Computed values

## Li2GeWO6 (space group R-3, No. 148)
PET-OMAD-S (machine-learned potential) results
bulk modulus: 160 GPa

## (11-20)-oriented HgCd2S2Te surface (space group P3m1, No. 156), 8.6 Å film
PBE results
electron affinity χ: 4.1 eV

## GaAlAsBi (space group R3m, No. 160)
LDA results
calculated band gap: 0.0 eV

## NiCoRuSi6 (space group Imm2, No. 44)
PBE results
mean density of states in a window of roughly ±0.2 eV centred on E_F: 0.380 states/eV per atom

## Ga2In2SbP3 (space group Cmm2, No. 35)
PET-OMat-S (machine-learned potential) results
bulk modulus: 57 GPa

## In3AlGa2P3As3 (space group P31m), (10-10) surface, 6.2 Å film
PBE+D3(BJ) results
surface energy: 0.7 J/m2

## Al2Cd, (100) thin film, about 7 Å thick ({110} on the underlying cubic axes), with Mg for the outermost Cd
PBEsol results
WF: 3.7 eV

## (100)-oriented W2TaSi6 surface (space group C2/m, No. 12), 11.9 Å film
PET-OMat-S (machine-learned potential) results
surface energy: 2.1 J/m2

## (100)-oriented Ga2InSb3 surface (space group Imm2, No. 44), 8.8 Å film
PBE results
electron affinity χ: 3.7 eV

## ZrTiO4 (space group I-4m2), (100) surface, 5.8 Å film
PBE results
VBM depth below vacuum: 6.7 eV

## molybdenum mononitride (MoN) (space group P3m1, No. 156), neutral molybdenum vacancy defect, 36-atom cell, N-rich
PBEsol results
defect formation energy: -1.8 eV

## (10-10)-oriented HfTi2CN2 surface (space group P-3m1, No. 164), 10.6 Å film
WC results
WF: 3.6 eV

## Cd2ZnS2Se (space group I-4m2), (100) surface, 8.1 Å film
HSE06@PBE results
calculated band gap: 2.4 eV

## KAuCl4 (space group I4/mcm)
PET-OMAD-S+D3(BJ) (machine-learned potential) results
formation energy from the elements: -1.0 eV/atom
expt.: KAuCl4 (P21/c): formation enthalpy = -609 kJ/mol (isoperibol solution calorimetry)

## CrVB4 (space group Immm, No. 71)
LDA results
calculated band gap: 0.0 eV

## (010)-oriented TiZrSi4 surface (space group Amm2, No. 38), 5.4 Å film
PBEsol results
mean density of states in a window of roughly ±0.2 eV centred on E_F: 0.792 states/eV per atom

## (11-20)-oriented Al4CdPt surface (space group R-3m, No. 166), 8.5 Å film
PBEsol results
mean density of states in a window of roughly ±0.2 eV centred on E_F: 0.355 states/eV per atom

## Al2InP2As (space group P3m1, No. 156), neutral arsenic-on-phosphorus antisite (next to 3 Al and 1 In), 24-atom cell, from the pure elements
PET-OMat-S (machine-learned potential) results
defect formation energy: 0.2 eV

## VWS2Se2 (space group P3m1, No. 156)
r2SCAN+D3(BJ) results
mean density of states in a window of roughly ±0.4 eV centred on E_F: 0.186 states/eV per atom
spin polarisation near the Fermi level: -43.51 %
largest single-site spin moment (m_max): 1.034 μB

## InAlP2 (space group Pmc21), (110) surface, 10.4 Å film
HSE03 results
electron affinity χ: 3.7 eV

## (10-10)-oriented FeMnTe2 surface (space group P-3m1, No. 164), 3.6 Å film
PBE results
surface energy: 0.5 J/m2

## In2PBi (space group R3m), (11-20) surface, 8.8 Å film
PBE results
calculated band gap: 0.6 eV

## Co2NiGe2 (space group P3m1, No. 156), neutral interstitial boron atom, 30-atom cell, from the pure elements
LDA results
defect formation energy: 0.3 eV

## (100)-oriented GaSc5N6 surface (space group C2/m, No. 12), 20.3 Å film
vdW-DF2 results
electron affinity χ: 3.4 eV

## Ti2ZrHfO8 (space group I-4m2, No. 119)
PBEsol results
unit-cell parameter a: 6.764 Å
cell length c: 6.341 Å

## Al2Ga2InN5 (space group Cm, No. 8), neutral nitrogen vacancy defect (next to 3 Ga and 1 In), 30-atom cell, from the pure elements
r2SCAN results
defect formation energy: 3.6 eV

## WZrTe8 (space group P422, No. 89)
PBEsol results
V/N: 29 Å3/atom

## RhIrO4 (space group Cmmm)
PBE results
min. optical phonon freq. at Γ (imag. as negative): 158.0 cm-1

## (010)-oriented WGeSi surface (space group Fmm2, No. 42), 14.0 Å film
r2SCAN results
remark: doubtful: it includes the strain energy of another functional's geometry
surface energy: 2.1 J/m2

## CdMgCl4 (space group C2/m), sheet, 3 layers
PBEsol+D3(BJ) results
VBM depth below vacuum: 7.9 eV

## (110)-oriented MgCuFeMo surface (space group P4mm, No. 99), 3.7 Å film
PBEsol results
WF: 4.2 eV

## Pt2Ni6GeSi3 (space group Pm), Ga substituting for Si (site 1 of 3), 1 in 6
PET-OMAD-S (machine-learned potential) results
substitutional energy: 0.3 eV